InAsSe (space group Pbam, No. 55) | HSE06 | calculated minimum direct band gap 1.59 eV | calculated band gap in the presence of spin-orbit coupling 1.54 eV | density 5.03 g cm⁻³ | energy relative to competing phases 29 meV per atom
BaCdPF (space group P4/nmm, No. 129) | HSE06 | calculated minimum direct band gap 1.87 eV
K$_{3}$FeO$_{3}$ (space group C2/m, No. 12) | HSE06 | calculated minimum direct band gap 3.67 eV
Hg2BeTe3 (space group Cmc21) | HSE06 | calculated minimum direct band gap 1.21 eV
BeAl2SiN4 (space group Pc) | HSE06 | calculated minimum direct band gap 6.55 eV | density 3.28 g cm⁻³ | energy relative to competing phases 19 meV per atom
As$_{2}$Se$_{2}$S (space group C2/m, No. 12) | HSE06+D3 | calculated minimum direct band gap 1.18 eV | calculated band gap in the presence of spin-orbit coupling 1.09 eV | density 5.18 g cm⁻³ | energy relative to competing phases 28 meV per atom; vs expt.: As2Se2S (amorphous): optical gap 1.94 eV
Ba3Lu4O9 (space group R3) | HSE06 | calculated minimum direct band gap 5.00 eV; vs expt.: band gap 5.64 eV (powder, diffuse reflectance)
sodalite-type Ca$_{4}$Al$_{6}$O$_{12}$S (space group I$\bar{4}$3m, No. 217) | HSE06 | calculated minimum direct band gap 4.99 eV
Ba$_{4}$Nb$_{2}$O$_{9}$ (space group P6$_{3}$/m, No. 176) | HSE06 | calculated minimum direct band gap 5.16 eV | calculated band gap in the presence of spin-orbit coupling 5.15 eV
Li$_{2}$Mn$_{2}$Si$_{2}$O$_{7}$ (space group Ama2, No. 40) | r2SCAN+U+rVV10 | calculated minimum direct band gap 3.33 eV
Ba(SCN)Cl (space group P2$_{1}$/m, No. 11) | r2SCANh | calculated minimum direct band gap 5.34 eV | calculated band gap in the presence of spin-orbit coupling 5.21 eV | density 3.26 g cm⁻³ | energy relative to competing phases 89 meV per atom
cubic Sc$_{2}$O$_{3}$ | HSE06 | calculated minimum direct band gap 5.70 eV; vs expt.: band gap 6.3 eV
GaCl2 (space group Pnna) | HSE06+D3 | calculated minimum direct band gap 4.81 eV | density 2.86 g cm⁻³ | energy relative to competing phases -25 meV per atom; vs expt.: density 2.74 g/cm³ (orthorhombic, 298 K)
CdAl$_{4}$O$_{7}$ (space group C2/c, No. 15) | HSE06 | calculated minimum direct band gap 4.92 eV | calculated band gap in the presence of spin-orbit coupling 4.92 eV | density 3.78 g cm⁻³ | energy relative to competing phases -3 meV per atom
Lu$_{3}$Sb$_{5}$O$_{12}$ (space group I$\bar{4}$3m, No. 217) | HSE06 | calculated minimum direct band gap 4.24 eV
ordered AgGaSe$_{1.5}$S$_{0.5}$ (space group C2, No. 5) | HSE06 | calculated minimum direct band gap 1.65 eV | calculated band gap in the presence of spin-orbit coupling 1.61 eV
Cu2CdGeSeS3 (space group Cm) | HSE06 | calculated minimum direct band gap 1.46 eV | density 4.84 g cm⁻³ | energy relative to competing phases 4 meV per atom
La$_{2}$ZrS$_{5}$ (space group Pnma, No. 62) | HSE06 | calculated minimum direct band gap 1.87 eV
CaRh2O4 (space group Pnma) | r²SCAN | calculated minimum direct band gap 1.22 eV
CsAs2Te4 (space group P-1) | HSE06 | calculated minimum direct band gap 1.47 eV | calculated band gap in the presence of spin-orbit coupling 1.30 eV
Rb$_{2}$HgGeTe$_{4}$ (space group I$\bar{4}$2m, No. 121) | HSE06 | calculated minimum direct band gap 1.33 eV
LiNbO$_{2}$ (space group P6$_{3}$/mmc, No. 194) | r2SCANh | calculated minimum direct band gap 2.40 eV | density 5.80 g cm⁻³ | energy relative to competing phases -122 meV per atom
In$_{2}$AlN$_{3}$ (space group P6$_{3}$mc, No. 186) | r²SCAN | calculated minimum direct band gap 0.83 eV
KNdZnTe$_{3}$ (space group Cmcm, No. 63) | HSE06 (remark: 4f levels left out) | calculated minimum direct band gap 2.09 eV